According to DFT (PBEsol), C4HfNbTa2 (R3m) has a heat of formation of -0.77 eV atom⁻¹.

At the DFT (PBE) level, a 2D form of ClINi (-1.2% biaxial strain in its plane) (remark: doubtful) shows a calculated band gap of 0.00 eV.

According to WC, Ag4GaMn2Si (R-3m) has a calculated band gap of 0.00 eV.

At the MACE-MPA-0 (machine-learned potential) level, O3SrTi (P4mm) (+1.6% biaxial strain in the (001) plane) (remark: doubtful: the cell's symmetry or starting geometry may have kept it from a lower structure) shows a V/N of 12.5 Å3/atom. Experiment gives unstrained O3SrTi (Pm-3m) a volume of 11.91 Å³/atom (diffraction).

At the mBJ level, Mn2O6TiZr (R3) (+3.6% biaxial strain in the (0001) plane, other dimensions held) (remark: not the ground state) shows a total magnetic moment per atom of 1.00 μ_B/atom.

At the DFT-LDA level, InO7ScSi2 (C2) (remark: doubtful: it includes the strain energy of another functional's geometry) shows a heat of formation of -3.09 eV atom⁻¹.

According to DFT (PBE), PdSi2Zr (P4/mmm) has a V/N of 15.9 Å3/atom.

According to GW (G₀W₀@LDA), HfSSe (P2/m) (-0.5% uniaxial strain along [001]) has a calculated direct gap Eg,dir of 1.170 eV.